Simulation summary

| compound | space group | measured | theory | result |
|---|---|---|---|---|
| mercuric sulfate (HgSO4) | Pmn21 | density = 6.47 g/cm³, a = 6.572, b = 4.778, c = 4.812 Å (diffraction, on the paper's own axes) | DFT-PBEsol | mass density 6.393 g/cc; mean nearest-neighbour distance 1.612 Å; a 6.565 Å; lattice constant b 4.820 Å; lattice parameter c 4.870 Å; mean distance between the mercury site and the 6 closest atoms 2.442 Å |
| MgTiInC | P-6m2 | - | DFT-r2SCAN | mass density 5.085 g/cc; mean nearest-neighbour distance 2.386 Å; a 3.218 Å; lattice parameter c 14.49 Å; mean distance between the titanium site and the 3 closest atoms 2.070 Å |
| GeSiO4 | C2221 | - | DFT-PBE | mass density 2.847 g/cc; mean nearest-neighbour distance 1.675 Å; a 10.13 Å; lattice constant b 10.14 Å; lattice parameter c 7.481 Å; mean distance between the germanium site and the 4 closest atoms 1.761 Å |
| CSi5 | P3m1 | - | DFT-r2SCAN | mass density 2.519 g/cc; mean nearest-neighbour distance 2.129 Å; a 3.597 Å; lattice parameter c 8.967 Å; mean distance between the carbon site and the 4 closest atoms 2.092 Å |
| PbSi3C2Ge2 | Cm | - | DFT-PBEsol | mass density 5.324 g/cc; mean nearest-neighbour distance 2.094 Å; a 10.98 Å; lattice constant b 3.080 Å; lattice parameter c 8.663 Å; angle β between the conventional lattice vectors a and c 101.1 ° |
| NbP | I41md | density = 6.504 g/cm³ (X-ray), a = 3.334, c = 11.373 Å (single crystal, single-crystal X-ray diffraction) | DFT-PBEsol | mass density 6.621 g/cc; mean nearest-neighbour distance 2.517 Å; a 3.319 Å; lattice parameter c 11.28 Å; mean distance between the niobium site and the 6 closest atoms 2.521 Å |
| V2Nb4C3 | P-3m1 | - | DFT-PBE | mass density 7.158 g/cc; mean nearest-neighbour distance 2.132 Å; a 3.070 Å; lattice parameter c 14.48 Å; mean distance between the vanadium site and the 3 closest atoms 2.067 Å |
| PbSi9 | I-4 | - | DFT-PBE | mass density 3.474 g/cc; mean nearest-neighbour distance 2.397 Å; a 8.851 Å; lattice parameter c 5.612 Å; mean distance between the lead site and the 4 closest atoms 2.653 Å |